DFT results

We ran HSE06 hybrid DFT on neutral interstitial argon (Ar<sub>i</sub>) in Cs<sub>2</sub>SrCdAs<sub>2</sub> [#115] (periodic cell with 48 atoms) and found that its calculated widest gap near the Fermi level is 1.286 eV and its calculated gap between filled and empty levels is 1.286 eV.
We ran HSE06 hybrid DFT on a magnesium-for-phosphorus substitution (Mg<sub>P</sub>) (site 2 of 5) in BeP<sub>2</sub> [#15] (substitution level 1/32) and found that its calculated widest gap near the Fermi level is 0.213 eV, its calculated gap between filled and empty levels is 0.213 eV, its net spin moment of the cell is 1 μB and its largest spin moment on one atom is 0.068 μB.
When a cadmium-for-silicon substitution (Cd<sub>Si</sub>) (site 2 of 2) in orthorhombic FeSi<sub>2</sub> (with 6.25% cadmium) is calculated with DFT (PBEsol) (remark: doubtful: the moment doesn't fit the electron count, so bands are partly filled on this k-mesh), the calculated widest gap near the Fermi level is 0.320 eV and the calculated gap between filled and empty levels is 0.000 eV. When undoped FeSi2 (β, Cmce) is measured, the band gap is 0.86 eV (77 K, indirect, optical measurements).
We ran HSE06 hybrid DFT on NiSnF6 [R-3] and found that its calculated widest gap near the Fermi level is 5.362 eV, its calculated gap between filled and empty levels is 5.362 eV and its largest spin moment on one atom is 1.818 μB.
When a neutral H interstitial in CsRbIn2O2 [Cm] (36-atom cell) is calculated with DSH, the calculated widest gap near the Fermi level is 1.376 eV, the calculated gap between filled and empty levels is 1.376 eV, the net spin moment of the cell is 1 μB and the largest spin moment on one atom is 0.121 μB.
We ran HSE06 hybrid DFT on a bismuth-for-tin substitution (Bi<sub>Sn</sub>) in Na<sub>2</sub>CdSnBr<sub>6</sub> [#146] (substitution level 1/4) and found that its calculated widest gap near the Fermi level is 2.505 eV and its calculated gap between filled and empty levels is 0.000 eV.
We ran DD-RSH-CAM on a phosphorus-for-nitrogen substitution (P<sub>N</sub>) (site 4 of 5) in Sc<sub>3</sub>GaAlN<sub>5</sub> [#160] (substitution level 1/20) and found that its calculated widest gap near the Fermi level is 1.581 eV and its calculated gap between filled and empty levels is 1.581 eV.
We ran r2SCAN0 on a tungsten-for-selenium substitution (W<sub>Se</sub>) in β-InSe (substitution level 1/16) (remark: doubtful) and found that its calculated widest gap near the Fermi level is 0.451 eV and its calculated gap between filled and empty levels is 0.451 eV. In experiments on undoped InSe (P63/mmc), the band gap is 1.34 eV (12 K, photoluminescence).